Computed values

Calculations on a sheet of HfZrSn4S12 (+4% uniaxial strain along a shortest lattice vector, other dimensions held) with LAK yield an electron affinity of 5.56 eV.
With PBEsol, we obtain for monoclinic Al3 Ga2 In1 P6 in Pm, #6 (biaxially strained by +1.5% in the (010) plane, cell otherwise fixed) a hole mass (harmonic mean over directions) of 0.296 m_e, an energy relative to the unstrained cell of 5.551 meV/atom and a mean in-plane stress, positive in tension of 2.817 GPa.
Calculations on tetragonal Cu1 Ga8 Lu2 in P4/mmm, #123 with PBEsol yield a density of states within about 0.4 eV of the Fermi level of 0.373 states/eV per atom.
With PBE, we obtain for rhombohedral ordered SnS₀.₅Se₀.₅ in R3̄m, #166 a volume of 26.3 Å³ per atom.
Calculations on trigonal Hg1 Pb5 Se5 Te1 in P3m1, #156 with WC (remark: doubtful: it includes the strain energy of another functional's geometry) yield an energy of formation of -0.31 eV per atom.
With PET-MAD-S 1.6 (machine-learned potential), we obtain for monoclinic Cu6 Mo1 S8 Sn1 in Pm, #6 a bulk modulus of 77 GPa.
Calculations on NiSi in P63/mmc with RPBE yield a calculated band gap of 0.00 eV. When NiSi (Pnma) is measured, the band gap is 0 eV (metallic, no gap).
Calculations on rock-salt YSe in Fm-3m (at 1 GPa) with SevenNet-l3i5 (machine-learned potential) yield a volume of 23.9 Å³ per atom. In experiments on YSe (Fm-3m) at ambient pressure, the volume is 23.76 Å³/atom (diffraction).
With PET-OMAD-S (machine-learned potential), we obtain for Na4AgInH8 in Cmmm an energy of formation of 0.10 eV per atom.
With r²SCAN, we obtain for rhombohedral Ga1 O6 Sc3 in R3, #146 (+1% (0001) biaxial strain) a mean electron mass of 1.96 electron masses.
With r²SCAN, we obtain for AgSn in P3m1 a volume of 22.3 Å³ per atom.
With GFN1-xTB (tight binding), we obtain for trigonal Ge1 Si2 in P3̄m1, #164 (-1.2% (0001) biaxial strain) a volume of 22.3 Å³ per atom.
With MACE-MPA-0 (machine-learned potential), we obtain for ScBi2FeO6 in R3 (remark: without LO-TO splitting) a top optical phonon of 601 cm⁻¹.
Calculations on orthorhombic ordered Sc₀.₈In₀.₂N in Immm, #71 with PET-OMat-S (machine-learned potential) yield a lowest optical phonon at the zone centre (negative if imaginary) of 116.2 cm⁻¹.
Calculations on hexagonal Hf1 N3 Zr2 in P6₃/mmc, #194 with WC (remark: doubtful: it includes the strain energy of another functional's geometry) yield an energy of formation of -1.91 eV per atom.
Calculations on orthorhombic Ge2 Ni1 Pt1 in Pmn2₁, #31 with PET-OMat-S (machine-learned potential) yield a volume of 15.5 Å³ per atom.
Calculations on monoclinic F1 Mn1 O3 Se1 in P2₁/c, #14 with PBE+U yield a largest spin moment on one atom of 3.900 μB.
With PBEsol, we obtain for rhombohedral ordered PbS₀.₇₅Se₀.₂₅ in R3̄m, #166 (biaxially strained by -3% in the (0001) plane, cell otherwise fixed) a mean distance to the nearest neighbour of 2.904 Å, a shortest distance from Se to its first shell of neighbours of 2.974 Å and a longest distance from Se to its first shell of neighbours of 2.974 Å.
Calculations on Ba3TaZr2O9 in P4/mmm with MACE-MPA-0 (machine-learned potential) yield an elastic constant C44 of 72.38 GPa.
With PBE, we obtain for NaLi3C2O6 in C2/m (at 12 GPa) a hole mass (harmonic mean over directions) of 1.958 m_e.
With PBEsol, we obtain for tetragonal Co3 Fe1 Mn1 Ni3 in P4mm, #99 (+2% [110] uniaxial strain) a mean transverse strain of -0.509 %.
With PBE+D3(BJ), we obtain for hexagonal Hf1 Se4 Ta1 in P6̄m2, #187 (lattice parameters set to TaMoSe₄ values) a mean distance to the nearest neighbour of 2.597 Å and a mean distance from the Hf site to its 6 nearest neighbours of 2.616 Å.
With LDA, we obtain for yavapaiite-type BaMoP₂O₈ (-2% [001] uniaxial strain) a net moment of 0.17 μB per atom.
Calculations on rhombohedral ordered In₀.₂₅Ga₀.₂₅Sc₀.₅N in R3m, #160 with PBE yield a lattice constant a of 3.436 Å, a lattice constant c of 33.55 Å, a density of 4.799 g/cm³, a mean distance to the nearest neighbour of 2.065 Å, a shortest distance from Ga to its first shell of neighbours of 1.950 Å and a longest distance from Ga to its first shell of neighbours of 2.073 Å.